Calculated properties

At the r²SCAN level, Hg2La (space group P6/mmm, No. 191) shows a volume of 26.5 Å³/atom. When it is measured, the volume is 25.83 Å³/atom (diffraction).
According to r²SCAN, MgAl2SiAs4 (space group Pmn21) has a density of 3.64 g/cm³, an energy above competing phases of 9 meV/atom and a cohesive energy of 3.65 eV/atom.
According to r²SCAN, the (102) facet of F3RbSn (space group Pnma, No. 62) has a surface energy of 0.20 J/m2.
According to r²SCAN, KTaTe3 (space group Pnma, No. 62) has an energy of formation of -0.65 eV/atom.